MVS run on TiTaWCo (F-43m) finished: computed Eg = 0.00 eV
SevenNet-l3i5 (machine-learned potential) run on Sc4Au2TlCd (P4/mmm), 2/2 superlattice finished: formation energy = -0.55 eV/atom
PET-OMat-S (machine-learned potential) run on YLuAg2Te4 (P-3m1), 1/1 superlattice finished: volume per atom = 28.6 Å³ per atom
DFT (PBEsol) run on PdCu3 (I4/mmm) finished: volume per atom = 12.2 Å³ per atom [experimental value: PdCu3 (P4/mmm): volume 12.50 Å³/atom (diffraction)]
HSE06 hybrid DFT run on MnCoFe6Pd2Ni2 (Pm), 1/1 superlattice finished: magnetic moment = 2.16 μB/atom
DFT (PBEsol) run on NiO (P42/mmc) finished: elastic stiffness coefficient c44 = 43.12 GPa, Poisson's ratio (Hill) = 0.376, longitudinal sound velocity vl (polycrystalline) = 6.663 km s⁻¹, shear sound speed (polycrystalline) = 2.971 km s⁻¹, Debye temperature from elastic constants = 470.0 K [experimental value: NiO (Fm-3m): longitudinal speed of sound 6.58 km/s (298 K), transverse speed of sound 3.68 km/s (293 K), Debye temperature 579 K (298 K, from elastic constants, sound velocities); NiO (R-3m): Poisson's ratio 0.28 (single crystal, 298 K, Voigt-Reuss-Hill average of measured pseudocubic elastic constants)]
EV93 run on AgNi (Cmmm) finished: magnetic moment = 0.22 μB/atom
rev-vdW-DF2 run on Pb4Cd2Se3S3 (Pmmm), 1/1 superlattice finished: computed Eg = 0.30 eV